crystal; space group; system; method; calculated bandgap energy [eV]; experiment
C16H12N2O8PtS4; P-1; at 2 GPa; HISS+SOC; 2.2; -
Pb2BO3Br; P321; -; HSE; 4.3; band gap 3.33 eV (UV absorption edge)